Simulation summary

cubic GaPtMg$_2$ (space group F$\bar{4}$3m, cubic) by r2SCAN → ΔH$_f$ -0.53 eV atom⁻¹
monoclinic strontium ferrate(VI) (SrFeO$_4$) (space group P2$_1$/c, monoclinic) by r2SCAN+U → ΔH$_f$ -1.68 eV atom⁻¹
rhombohedral Ti$_2$Hf$_2$N$_3$ (space group R$\bar{3}$m, rhombohedral) by r2SCAN → ΔH$_f$ -1.69 eV atom⁻¹
tetragonal Bi$_{10}$Nb$_{20}$Ta$_{35}$Cs (space group P4/m, tetragonal) by r2SCAN → ΔH$_f$ -0.02 eV atom⁻¹
tetragonal Co$_2$MgCa$_2$Si$_2$ (space group I4/mmm, tetragonal) by r2SCAN+rVV10 → ΔH$_f$ -0.43 eV atom⁻¹
triclinic lutetium tritelluride (LuTe$_3$) (space group P$\bar{1}$, triclinic) by r2SCAN+D4 → ΔH$_f$ -0.87 eV atom⁻¹
triclinic Al$_{22}$Zn$_7$O$_{40}$ (space group P1, triclinic) by r2SCAN → ΔH$_f$ -2.99 eV atom⁻¹
hexagonal Mg$_2$BN$_2$Br (space group P$\bar{6}$m2, hexagonal) by r2SCAN → ΔH$_f$ -1.18 eV atom⁻¹
trigonal AcLaO$_3$ (space group P3m1, trigonal) by r2SCAN → ΔH$_f$ -3.63 eV atom⁻¹
rhombohedral Ga$_2$CoFe$_4$ (space group R$\bar{3}$m, rhombohedral) by r2SCAN → ΔH$_f$ -0.10 eV atom⁻¹
tetragonal Ti$_3$MnO$_8$ (space group P$\bar{4}$m2, tetragonal) by HSE06 → ΔH$_f$ -2.79 eV atom⁻¹
cubic Pb$_2$K$_2$Te$_3$ (space group I2$_1$3, cubic) by r2SCAN+rVV10 → ΔH$_f$ -0.79 eV atom⁻¹
isoferroplatinum (Pt$_3$Fe) by r2SCAN → ΔH$_f$ -0.30 eV atom⁻¹; vs observed: formation enthalpy = -82.6 kJ/mol (give or take 0.024)
monoclinic WSc$_4$Lu$_2$N$_8$ (space group Cm, monoclinic) by r2SCAN → ΔH$_f$ -1.76 eV atom⁻¹
triclinic Bi$_2$O$_7$Se$_2$ (space group P$\bar{1}$, triclinic) by HSE06+D3 → ΔH$_f$ -1.00 eV atom⁻¹
trigonal Sc$_{18}$CsC$_9$ (space group P$\bar{3}$1m, trigonal) by PBEsol → ΔH$_f$ -0.40 eV atom⁻¹
trigonal GaTiSc$_2$ (space group P$\bar{3}$m1, trigonal) by r2SCAN → ΔH$_f$ -0.36 eV atom⁻¹
CsPd2As2 (space group C2/m) by r2SCAN → ΔH$_f$ -0.57 eV atom⁻¹
triclinic TaZnO$_3$ (space group P$\bar{1}$, triclinic) by r2SCAN → ΔH$_f$ -2.39 eV atom⁻¹
IrPd4Sb5 (space group C2/c) by r2SCAN → ΔH$_f$ -0.39 eV atom⁻¹
Na3Li12ScV15O45(BO3) (space group P1) by PBEsol → ΔH$_f$ -2.39 eV atom⁻¹
cubic AlZnCo$_2$ (space group Fm$\bar{3}$m, cubic) by r2SCAN → ΔH$_f$ -0.20 eV atom⁻¹
orthorhombic magnesium telluride (MgTe) (space group Pnnm, orthorhombic) by r2SCAN → ΔH$_f$ -1.03 eV atom⁻¹; vs observed: MgTe (phase not stated): formation enthalpy = -209.3 kJ/mol (298.15 K)
orthorhombic BiLa$_2$O$_2$ (space group Cmcm, orthorhombic) by r2SCAN+rVV10 → ΔH$_f$ -2.96 eV atom⁻¹
tetragonal PbNb$_8$Ta$_8$Se$_7$ (space group P4mm, tetragonal) by r2SCAN+rVV10 → ΔH$_f$ -0.53 eV atom⁻¹
monoclinic Ti$_2$HfO$_6$ (space group C2/m, monoclinic) by r2SCAN → ΔH$_f$ -3.44 eV atom⁻¹
tetragonal Ga$_3$Ir$_4$Ta (space group I4/mmm, tetragonal) by PBEsol → ΔH$_f$ -0.49 eV atom⁻¹
Al3VO6 (space group P2/c) by r2SCAN+U → ΔH$_f$ -3.15 eV atom⁻¹
tetragonal Ir$_2$RuO$_6$ (space group P4$_2$/mnm, tetragonal) by r2SCAN → ΔH$_f$ -1.04 eV atom⁻¹
tetragonal Ga$_2$MgNd (space group I4$_1$/amd, tetragonal) by r2SCAN → ΔH$_f$ -0.59 eV atom⁻¹
triclinic CrAg$_2$Ge$_8$Te$_{11}$ (space group P1, triclinic) by r2SCAN → ΔH$_f$ -0.06 eV atom⁻¹
orthorhombic RuLaGe (space group Pnma, orthorhombic) by r2SCAN → ΔH$_f$ -0.68 eV atom⁻¹